Computed values

Calculations on SnRuTiMg (space group F-43m) with HSE06 yield a calculated min. direct gap of 1.34 eV.

With r²SCAN, we obtain for B3As2PO12 (space group C2) a cell volume per atom of 10.1 Å³ per atom.

Calculations on CaLi2Na2P2 (space group R-3m) with GW (G₀W₀@r²SCAN) yield a calculated E_g of 2.43 eV.

With rev-vdW-DF2, we obtain for Bi2Po2Te (space group R-3m) a formation energy of -0.18 eV atom⁻¹.

With the Bethe-Salpeter equation (on r²SCAN's bands), we obtain for TlGaS2O8 (space group P321) a total oscillator strength density of the lowest-lying bright exciton of 0.52 per nm³, a ΔE_ST of 556.6 meV, an oscillator strength of the first bright exciton along its strongest polarization direction of 0.8 per nm³, a BSE binding energy of the lowest singlet exciton of 1.272 eV, a splitting between the lowest singlet and the lowest bright exciton of 453 meV and a splitting between the lowest singlet and the first non-dark singlet of 0.000 meV.

Calculations on AlLi4H3O2 (space group R-3m) (start: r²SCAN) with G₀W₀@r²SCAN yield a lowest direct r2SCAN+G0W0 bandgap of 6.25 eV and a r2SCAN-based G0W0 direct–fundamental gap difference of 0.02 eV.

Calculations on Te2SO7 (space group Pmn21) with r²SCAN+D4 yield a mass per unit volume of 4.61 g/cm3 and a formation energy with respect to competing phases of -47 meV atom⁻¹. Experimentally, Te2SO7 (Pmn21) has a density of 4.61 g/cm³ (calculated from X-ray cell).

With r²SCAN, we obtain for Pd5LiP (space group P4/mmm) a mass per unit volume of 9.20 g/cm3, a formation energy with respect to competing phases of 24 meV atom⁻¹, a cohesive energy (E_coh) of 4.09 eV atom⁻¹ and a DOS at E_F of 0.33 per eV per atom.

With r²SCAN, we obtain for WOBr3 (space group C2/m) (non-spin-polarized) a mass per unit volume of 5.39 g/cm3 and a cohesive energy (E_coh) of 4.05 eV atom⁻¹. In the lab, WOBr3 (phase not stated) shows a density of 5.87 g/cm³.

With r²SCAN, we obtain for γ-AlLiO2 a formation energy of -2.96 eV atom⁻¹. When it is measured, the formation enthalpy is -1190 kJ/mol, or -3.08 eV/atom (298 K, Kubaschewski's thermochemical tables).

Calculations on Ta3CN (space group P3m1) with r²SCAN yield a formation energy of -0.83 eV atom⁻¹.

Calculations on Al2Pd2Sr (space group P4/nmm) with r²SCAN yield a solar absorptivity of a planar surface of 26 %, a localized surface plasmon resonance quality factor −ε_1/ε_2 at 633 nm of 1.03, a R at 633 nm of 69 %, a visible light transmittance of a film 10 nm thick of 40 % and a 633 nm reflectivity contrast between light polarizations of 11 points.

Calculations on Co2FeCrB2 (space group Fmm2) with PBE yield a calculated E_g of 0.00 eV.

Calculations on Ni3Ta2Ge (space group P63/mmc) with r²SCAN yield a maximum local moment m_max of 0.59 μB, a volume magnetization μ_0M of 0.44 T, an absolute DOS spin polarization at E_F of 3 % and an energy of the lowest non-ferromagnetic order relative to the ferromagnetic state of 31.8 meV per magnetic atom.

With the Bethe-Salpeter equation (on r²SCAN's bands, from G0W0's gap), we obtain for GaSnO(BO3) (space group Pnma) (gap: G0W0) a calculated optical gap (first bright exciton, based on the G₀W₀ band gap) of 4.19 eV.

Calculations on BiTlSb (space group P63/mmc) with r²SCAN+rVV10 yield a magnetization M of 0.00 μB per atom.

With r²SCAN+rVV10, we obtain for LaPS4 (space group Pnnm) a formation energy with respect to competing phases of 27 meV atom⁻¹.

Calculations on Ag3PF6 (space group P-31m) with r²SCAN+rVV10 yield a magnetization M of 0.00 μB per atom.

Calculations on LiBaH3 (space group Pm-3m) with r²SCAN yield a magnetization M of 0.00 μB per atom.

With r²SCAN+rVV10, we obtain for In2Se3 (space group Cc) a magnetization M of 0.00 μB per atom.

With r²SCAN+rVV10, we obtain for HgTlBr3 (space group Pnma) a lowest zone-center optical phonon frequency of 18 cm⁻¹, an ω_max(Γ) with LO–TO splitting of 200 cm⁻¹ and an average frequency ω_avg of the polar lattice vibrations of 44 cm⁻¹.

With HSE06, we obtain for SrBaSbO4 (space group P1) a calculated E_g of 2.30 eV.

Calculations on Tc3C (space group R-3m) with r²SCAN yield a cell volume per atom of 12.1 Å³ per atom.

Calculations on GaSi2P (space group Pmm2) with G0W0 with spin-orbit coupling yield a calculated E_g of 1.54 eV.